Computed values

Q: What does HSE06 hybrid DFT give for LiHgI3 (Cmc21, #36)?
A: The calculated Eg (direct) is 2.71 eV and the bandgap calculated with spin–orbit coupling (SOC) is 2.37 eV.

Q: What does r2SCAN meta-GGA give for HfMn6GaSn5 (P-6m2, #187)?
A: The ΔHf is -0.1 eV per atom.

Task: estimate the the RPA on formation and cohesion (on r2SCAN's orbitals) result for rock-salt ScAs.
Answer: atomisation energy per atom within the random phase approximation (RPA) 4.85 eV per atom
Experimentally, it has a cohesive energy of 945 kJ/mol, or 4.9 eV per atom (heats of formation).

Q: What does r2SCAN meta-GGA give for the (111) surface of Ba4Si23 (Pm-3n)?
A: The specific surface energy is 0.5 J/m².

Q: What does r2SCAN+rVV10 give for Mg7Au2In (P4/mmm, #123)?
A: The ΔHf is -0.3 eV per atom.

Task: estimate the r2SCAN+rVV10 result for the (001) surface of CaNdAlO4 (Cmcm).
Answer: specific surface energy 1.7 J/m²

Task: estimate the r2SCAN meta-GGA result for the (1 0 0) facet of Zr2Pd2Au (Cmcm, #63).
Answer: vacuum work function 4.7 eV

Q: What does r2SCAN meta-GGA give for CaNi2Si (P63/mmc)?
A: The RMS Fermi velocity vF,rms is 5.91 10⁵ m/s, the plasma frequency along the a axis is 6.34 eV, the plasma energy along the b direction is 6.34 eV and the ωp (E ∥ c) is 2.42 eV.

Task: estimate the r2SCAN meta-GGA result for Ba4Ta2O9 (P63/m, #176).
Answer: volume per atom 18 Å³/atom
Measurements on it find a volume of 17.83 Å³/atom (diffraction).

Task: estimate the r2SCAN+rVV10 result for the (100) surface of Y3ZrO (P4/mmm).
Answer: specific surface energy 1.3 J/m²

Task: estimate the r2SCAN+U result for Sr2TaVO6 (I4/m, #87).
Answer: calculated band gap Eg 0.8 eV

Q: What does PBEsol, with HSE06's band energies give for 2H-SnS2 (P-3m1, #164)?
A: The percentage of hole resistivity due to acoustic phonon scattering (rounded to the nearest 5%) is 35 %, the hole transport lifetime τtr is 9 fs, the c-axis hole mobility (tetragonal, trigonal or hexagonal crystal) is 43 cm²/Vs, the hole mobility μh along the most favorable axis, calculated with full matrix elements is 43 cm²/Vs, the absolute value of the Seebeck coefficient S at p = 10¹⁸ cm⁻³ (p-type, same model) is 570 uV/K and the hole density-of-states effective mass (HSE06 bands) is 3.31 m_e.

Q: What does HSE06 hybrid DFT give for Ca5VO6 (C2/m)?
A: The phonon MFP at 50% of cumulative κL at 300 K from the HSE06 Boltzmann transport equation is 63.1 nm and the Γ_4ph/Γ_total of heat-carrying modes (300 K, BTE, HSE06) is 7.2 %.

Task: estimate the r2SCAN meta-GGA result for the (0001) surface of ScNbNi2Sn2 (R3m) (no spin) (remark: may be polar).
Answer: specific surface energy 1.6 J/m²

Task: estimate the r2SCAN meta-GGA result for Pu6In2C (Fm-3m, #225).
Answer: density 12.52 g/cc, energy relative to competing phases -36 meV atom⁻¹, crystal binding energy relative to isolated atoms 3.98 eV per atom and D(EF) 0.71 per eV per atom

Q: What does PBE0 give for Zr3GeO8 (I-42m, #121)?
A: The ε_inf is 4.47, the lowest optical phonon frequency at Γ is 130 cm^-1 and the highest phonon frequency at Γ with the non-analytical term correction is 813 cm^-1.

Q: What does r2SCAN meta-GGA give for K2CdSnO4 (C2, #5)?
A: The static dielectric constant κ is 10.

Task: estimate the r2SCAN+rVV10 result for Ag2AsSe3 (Imm2, #44).
Answer: ΔHf -0.1 eV per atom

Task: estimate the r2SCAN, at 300 K with vibrations result for Fe5Co24 (I-43m, #217).
Answer: equilibrium volume at 300 K (r2SCAN + phonons) 11.16 Å³/atom

Task: estimate the r2SCAN+rVV10 result for the (1 2 0) facet of Zn5SeS4 (I-4, #82).
Answer: valence band maximum below the vacuum level 6.2 eV

Q: What does r2SCAN+rVV10 give for the (1 0 1) facet of NaLiTe (Pnma, #62)?
A: The specific surface energy is 0.5 J/m².

Q: What does r2SCAN meta-GGA give for ScNiB2 (Pnma, #62)?
A: The magnetic moment per atom is 0.0 μB/atom.

Task: estimate the the Boltzmann equation for a metal (on r2SCAN's electron-phonon coupling, with PBEsol's spin-orbit correction) result for TaNb (Cmmm, #65).
Answer: conduction-electron mean free path at 300 K calculated with r2SCAN plus any correction for spin-orbit interaction 2.6 nm, ρph(300 K) from r2SCAN with any SOC correction 19.03 μΩ cm, electrical resistivity of a square nanowire 8 nm wide at 300 K (r2SCAN, with any SOC correction) 23.5 μΩ cm, Drude momentum relaxation time of electrons at 300 K in r2SCAN, with any spin-orbit coupling correction included 3.6 fs, maximum-to-minimum directional resistivity ratio 1.06 and phonon-limited resistivity along the most conductive direction at 300 K 18.32 μΩ cm

Task: estimate the r2SCAN meta-GGA result for the (1 1 1) facet of WAlB (Cmcm, #63).
Answer: vacuum work function 4.4 eV